Crystal & Space group & Case & lab value & Theory & Remark & Result \\
\hline
Ra$_{5}$Nb$_{5}$O$_{17}$ & No. 71 & neutral O monovacancy (V$_\text{O}$) & - & r2SCAN & - & ΔM$_{tot}$ per vacancy 0.00 μ_B \\
Br2 H2 U1 & C2/m & - & - & r2SCAN+rVV10 & - & heat of formation -1.05 eV atom⁻¹ \\
Sr$_{16}$MgGe$_{14}$ReO$_{48}$ & No. 225 & - & - & r2SCANh & - & heat of formation -2.47 eV atom⁻¹ \\
murdochite-type Mg$_{6}$MnO$_{8}$ & - & - & - & r2SCAN & - & cell volume per atom 9.8 Å^3/atom \\
SrPr$_{4}$Sn$_{15}$ & No. 123 & N interstitial (N$_\text{i}$) & - & r2SCAN & sensitive to the k-mesh & binding energy of an extra nitrogen atom to the host lattice -0.69 eV \\
CaAl$_{12}$O$_{19}$ (10$\bar{1}$0) & No. 194 & - & - & r2SCAN & - & specific surface energy 2.11 J/m² \\
BC$_{18}$O$_{2}$F$_{15}$ & No. 2 & - & volume 12.77 Å³/atom (203 K, diffraction) & r2SCAN+rVV10 & - & cell volume per atom 11.8 Å^3/atom \\
Cd3TeS2 & Fdd2 & gap: HSE06, wavelength: 589, thickness: 500 & - & r2SCAN+rVV10 & - & calculated Kane parameter E$_{p}$ for the transition across the lowest direct bandgap 2.19 eV \\
Cr5Si & P-3m1 & - & - & r2SCAN & - & net magnetization 0.34 μ_B/atom \\
Mg2Cd2TeSe3 & C2 & - & - & r2SCAN+rVV10 & - & net magnetization 0.00 μ_B/atom \\
C40 TiSi2 & P6222 & - & - & r2SCAN & - & net magnetization 0.00 μ_B/atom \\
ScAsTe & Pnma & - & - & G0W0 from r2SCAN & - & calculated G₀W₀ quasiparticle band gap 0.62 eV \\
PbZnB$_{2}$O$_{5}$ & No. 5 & neutral O monovacancy (V$_\text{O}$) & - & r2SCAN+rVV10 & - & ΔM$_{tot}$ per vacancy 0.00 μ_B \\
Sn3Ge & P-4m2 & - & - & r2SCAN & - & bulk modulus B$_{0}$ 48 GPa \\
K$_{2}$Ag$_{4}$S$_{3}$ & No. 12 & - & volume 22.82 Å³/atom (diffraction) & r2SCAN & - & cell volume per atom 22.9 Å^3/atom \\
CeNi$_{4}$Zn & No. 187 & - & - & r2SCAN+rVV10 & the magnetic order is undecided & maximum on-site magnetic moment 0.34 μ_B; magnetic polarization J 0.02 T; Fermi-level spin polarization magnitude 24 %; E(lowest non-FM order) − E(FM) 2 meV per magnetic atom \\
ScNi$_{4}$Zn (111) & No. 216 & - & - & PET-MAD, on structures that it relaxed and DFT didn't & on the Zn side of (111), next to Ni & H$_{2}$ dissociation barrier from the adsorbed state, with energies and relaxed structures from a machine-learned interatomic potential 0.08 eV; transition-state energy for H$_{2}$ dissociation (MLIP energies and geometries) -0.71 eV \\
TiVRe$_{2}$ & No. 225 & - & - & r2SCAN & - & net magnetization 0.00 μ_B/atom \\
Y2Mo3O12 & C2/c & (010) surface & - & the study of adsorption in HSE06+D4 (starting from r2SCAN's structures) & - & H adsorption energy (HSE06+D4) -0.24 eV \\
Hf$_{3}$Cu$_{4}$ (110) & No. 139 & - & - & r2SCAN & on (110), O next to Hf, H to Cu and Hf & E$_{a}$(H$_{2}$O* dissociation, r2SCAN) 0.13 eV; r2SCAN TS energy for H$_{2}$O dissociation relative to the gas-phase molecule and clean surface -1.023 eV \\
ScZr$_{3}$N (100) & No. 221 & - & - & r2SCAN & - & specific surface energy 1.58 J/m² \\
TaBeZn (121) & No. 74 & - & - & r2SCAN & - & electron work function 4.37 eV \\
MgZr(BO$_{3}$)$_{2}$ (01$\bar{1}$2) & No. 148 & - & - & the study of adsorption in HSE06+D4 (starting from r2SCAN's structures) & - & energy of adsorption of OH from the D4-corrected HSE06 hybrid functional 2.10 eV \\
CaSc$_{2}$S$_{4}$ & No. 62 & - & - & r2SCAN & - & density ρ 2.95 g/cc; formation energy ΔE$_{cp}$ relative to the most competing phases -4 meV atom⁻¹; energy of cohesion 5.41 eV atom⁻¹ \\
BaGe$_{4}$O$_{9}$ & No. 150 & - & BaGe4O9 (hexagonal): density 5.09 g/cm³ & HSE06 & - & calculated min. direct gap 5.22 eV; calculated band gap with SOC 5.22 eV; density ρ 5.08 g/cc; formation energy ΔE$_{cp}$ relative to the most competing phases -44 meV atom⁻¹ \\
FeIr3 & Pm-3m & - & - & r2SCAN & - & average formation energy E$_{f}$ for a vacancy set 1.92 eV \\
Cu18Sc17SbO36 & P-3m1 & - & - & r2SCANh & - & density ρ 4.68 g/cc; formation energy ΔE$_{cp}$ relative to the most competing phases 32 meV atom⁻¹ \\
CaCd$_{4}$O$_{5}$ & No. 187 & - & - & a fit to the RPA's screening (on r2SCAN's bands) & - & inverse screening length μ 1.32 Å⁻¹ \\
CsDy$_{5}$S$_{8}$ & No. 12 & start: r²SCAN & - & G0W0 from r2SCAN & 4f levels left out & minimum over k of E$_{c}$(k) − E$_{v}$(k) in r2SCAN-based G0W0 3.83 eV; ΔE$_{g}$ (direct minus fundamental, G0W0 from r²SCAN) 0.13 eV \\
TeSe$_{2}$O$_{6}$ & No. 14 & - & - & r2SCAN+rVV10 & - & heat of formation -0.81 eV atom⁻¹ \\
Li$_{2}$PbGeS$_{4}$ (100) & No. 121 & - & - & r2SCAN+rVV10 & - & specific surface energy 0.58 J/m² \\
NbRhP (210) & No. 62 & - & - & the study of adsorption in HSE06 (starting from r2SCAN's structures) & - & hydrogen adsorption energy calculated with the HSE06 hybrid functional -0.77 eV; ΔE$_{ads}$(CO) at the HSE06 level -1.684 eV; HSE06 adsorption energy difference E$_{ads}$(H) − E$_{ads}$(CO) 0.92 eV \\